When MnNiP₂S₆ (space group No. 5) (-2.4% biaxial strain in the (001) plane) is calculated with rev-vdW-DF2, the net magnetic moment μ is 0.30 μ_B/atom.
We ran PBEsol on ordered Ge₀.₂Si₀.₈ (space group No. 160) (+3% uniaxial strain along [11-20]) and found that its unit-cell edge length a is 3.878 angstrom, its lattice parameter c is 47.14 angstrom, its crystallographic density D_x is 2.947 g/cc, its mean nearest-neighbour distance is 2.360 angstrom, its minimum distance from Si to its nearest neighbors is 2.348 angstrom and its maximum distance from Si to its first-shell neighbors is 2.406 angstrom.
We ran EAM (force field) on C15 ZrFe2 (space group Fd-3m) and found that its volume is 13.7 Å³ per atom. Measurements on ZrFe2 (Fd-3m) find a volume of 14.83 Å³/atom (diffraction).
We ran PBEsol on CdBe₂Te₃ (space group No. 21) and found that its calculated energy gap is 0.64 eV.
When InGa5P3As3 (space group Pm) is calculated with GFN1-xTB (tight binding), the shear modulus (VRH average) is 30.78 GPa and the E_Hill is 79.77 GPa.
We ran PBEsol on Cu₂AsBr (space group No. 156) (-1.5% uniaxial strain along [11-20]) and found that its electronic density of states near the Fermi level (within about 0.2 eV) is 0.325 states/eV per atom, its mean carrier speed at the Fermi energy is 5.386 10⁵ m/s, its energy relative to the unstrained structure is 0.281 meV atom⁻¹ and its axial stress under uniaxial loading (tensile positive) is -0.290 GPa.
When Ba2LaSbO6 (space group R-3) is calculated with r²SCAN, the volume is 16.2 Å³ per atom.
We ran PBEsol on an isolated sheet of PbPTe₃ and found that its unit-cell edge length a is 7.322 angstrom, its mean nearest-neighbour distance is 2.581 angstrom and its vertical distance between the top and bottom atoms is 3.654 angstrom.
When RuCo₂NiSi₈ (space group No. 12) (+0.5% biaxial strain in the (010) plane) is calculated with revPBE, the energy relative to the unstrained structure is 0.541 meV atom⁻¹ and the mean biaxial stress (tension positive) is 1.051 GPa.
When alpha-gallium sesquioxide is calculated with PBEsol, the volume is 9.7 Å³ per atom. Experimentally, Ga2O3 (C2/m) has a volume of 10.44 Å³/atom (273 K, diffraction).
We ran r²SCAN on CuIn2GeO6 (space group P-6m2) and found that its ΔH_f is -1.48 eV per atom.
When tetragonal diplatinum silicide (-0.5% biaxial strain in the (001) plane) is calculated with PBEsol+SOC, the electronic density of states near the Fermi level (within about 0.2 eV) is 0.245 states/eV per atom and the mean carrier speed at the Fermi energy is 10.04 10⁵ m/s.
We ran r²SCAN on Ta2NbN3 (space group R32) (+0.8% biaxial strain in the (10-10) plane) and found that its calculated energy gap is 0.00 eV.
When HfZrMo₂C₄ (space group No. 12) (-2.4% biaxial strain in the (001) plane, other dimensions held) is calculated with MACE-MPA-0 (machine-learned potential), the energy relative to the unstrained structure is 34.23 meV atom⁻¹ and the mean biaxial stress (tension positive) is -21.28 GPa.
We ran PET-OMat-S (machine-learned potential) on GeSi₂O₆ (space group No. 5) (+1% biaxial strain in the (001) plane) and found that its energy relative to the unstrained structure is 0.766 meV atom⁻¹ and its mean biaxial stress (tension positive) is 0.850 GPa.
We ran PBE0@PBE on InGa2N3 (space group Cm) (+2% biaxial strain in the (100) plane) and found that its calculated direct band gap is 1.924 eV.